Ba2MgGe2O7 (space group P-421m)
functional: r2SCAN
shear modulus: 37 GPa
E-modulus: 96 GPa

chalcopyrite ZnSiAs2, temperature: 600, bands: hse06, carriers: holes, doping: 19
functional: perturbation theory (r²SCAN)
high-frequency dielectric constant ε∞ used in the AMSET calculation: 11.0

Sc4GeS2 (space group I4/mmm)
functional: PBEsol
300 K nanowire resistivity for a square cross section 8 nm on a side: 51.1 μΩ cm

K2CuTaSe4 (space group Fddd), (012) slab
functional: r²SCAN+rVV10
surface energy σ: 0.28 J m⁻²

GeCl (space group R-3m)
functional: r²SCAN+D4
total (electronic + ionic) dielectric constant: 10.2

ordered CdSn0.5Ge0.5P2 (space group I-4)
functional: r²SCAN+rVV10
a-axis lattice thermal conductivity at room temperature (r2SCAN, phonon BTE): 13.91 W/(m K)
phonon thermal conductivity along b at room temperature from r²SCAN Boltzmann transport calculations: 13.91 W/(m K)
κL along c at room temperature (r2SCAN-BTE): 12.60 W/(m K)
phonon mean free path at 50% cumulative lattice thermal conductivity at room temperature (BTE, r2SCAN): 323.4 nm
directionally averaged lattice thermal conductivity κl at room temperature for a monoisotopic composition (Peierls–Boltzmann equation, r2SCAN): 14.09 W/(m K)
4-phonon to total scattering rate ratio for heat-carrying modes (phonon BTE, r2SCAN, 300 K): 15.4 %

Ca4MgSn3 (space group I4/mcm)
functional: r²SCAN+rVV10, from the optical spectrum
conduction-electron plasma energy: 2.61 eV

Hf2Zr2C3O (space group R-3m)
functional: r2SCAN
calculated VBM–CBM gap: 0.00 eV

ordered MgSn0.5Ge0.5As2 (space group I-4)
functional: r²SCAN's bands fitted to HSE06's (with spin-orbit coupling)
bandgap of the input band structure (HSE06 with SOC): 1.35 eV

Dy2Ni2Cd3 (space group Cmmm)
functional: r2SCAN
shear modulus: 24 GPa
E-modulus: 64 GPa

Y8Sc7Ga (space group P-6m2)
functional: r2SCAN
remark: the magnetic order is undecided
maximum on-site magnetic moment: 0.63 Bohr magnetons
magnetization: 0.14 T
spin polarization ratio at the Fermi energy (absolute value): 27 %

AgS2 (space group Pa-3)
functional: HSE06
magnetic moment per atom: 0.00 Bohr magnetons per atom

ordered HgTe0.25Se0.5S0.25 (space group I-42m), temperature: 300
functional: Boltzmann equation in PBEsol
remark: without scattering by electrons
average lattice thermal conductivity at room temperature from the Boltzmann transport equation (PBEsol): 0.78 W/(m K)
lattice thermal conductivity along the least conductive direction at room temperature (BTE, PBEsol): 0.74 W/(m K)
κL,max/κL,min at room temperature from the PBEsol phonon BTE: 1.07

BaPr2PdO5 (space group P4/mbm)
functional: HSE06
remark: 4f levels left out
calculated VBM–CBM gap: 4.12 eV

Y3Cu6Sn5 (space group Immm)
functional: r2SCAN
calculated VBM–CBM gap: 0.00 eV

YBiO3 (space group R3c)
functional: HSE06 with spin-orbit coupling
single-axis share of the spin texture at the conduction band minimum in HSE06: 97 %
conduction-band-edge spin splitting calculated with HSE06: 554 meV
Eg (HSE06+SOC): 3.49 eV
HSE06 spin splitting at the valence band maximum: 13 meV
HSE06 k-linear spin-splitting coefficient at the CBM: 1.45 eV Å
HSE06 overall share of conduction-band-edge spins along a single axis: 97 %
expt.: YBiO3 (defective fluorite-type cubic, Fm-3m): smallest direct gap = 3.6 eV (film, spectroscopic ellipsometry and optical transmission)

ordered In0.875Al0.125As (space group F-43m)
functional: r²SCAN+rVV10
lowest optical phonon frequency ω_opt(Γ): 42 cm^-1
highest optical phonon frequency for q → 0 including the nonanalytic term: 327 cm^-1
max. principal static dielectric constant εs: 14.7

olivine LiFePO4
functional: r²SCAN+U
B0: 100 GPa
expt.: bulk modulus = 106 GPa (olivine, powder, equation of state)

MgGa2GeN4 (space group I-42m), (103) slab
functional: r2SCAN
surface energy σ: 2.34 J m⁻²

Ba2ZnGe2O7 (space group P-421m)
functional: r²SCAN+U
shear modulus: 36 GPa
E-modulus: 94 GPa

La4O (space group Pm-3m)
functional: r²SCAN+rVV10
magnetic moment per atom: 0.08 Bohr magnetons per atom

BaAg2SiS4 (space group I-42m)
functional: r2SCAN
density ρ: 4.58 g/cc
energy of cohesion: 4.10 eV per atom

MnRh2O4 (space group Fd-3m)
functional: r²SCAN+U
mean atomic volume: 11.5 Å³/atom

Na5YO4 (space group Pbca), temperature: 300
functional: r2SCAN
LTC in the direction of easiest heat flow at room temperature from the phonon Boltzmann equation at the r2SCAN level: 2.52 W/(m K)
directionally averaged lattice thermal conductivity κl at room temperature for a monoisotopic composition (Peierls–Boltzmann equation, r2SCAN): 2.43 W/(m K)
4ph share of heat-carrying phonon scattering at room temperature in r2SCAN: 5.37 %
phonon mean free path at 50% cumulative lattice thermal conductivity at room temperature (BTE, r2SCAN): 31.7 nm
a-axis lattice thermal conductivity at room temperature (r2SCAN, phonon BTE): 2.29 W/(m K)
phonon thermal conductivity along b at room temperature from r²SCAN Boltzmann transport calculations: 2.52 W/(m K)